First-principles data

compound  symmetry  system  method  volume [Å^3/atom]  measured
Sn3SiGe4  P3m1  -3.6% biaxial strain in the (11-20) plane  PBEsol  25.5  -
α-titanium  P6<sub>3</sub>/mmc  biaxially strained by -0.5% in the (0001) plane  GFN1-xTB (tight binding)  18.1  unstrained Ti (P63/mmc): volume 17.64 Å³/atom (diffraction)
tellurium diiodide  P4<sub>2</sub>/mnm  -  r2SCAN+D3(BJ)  49.2  -
ordered CdS<sub>0.5</sub>Se<sub>0.5</sub>  P4/nmm  -  rev-vdW-DF2  21.8  -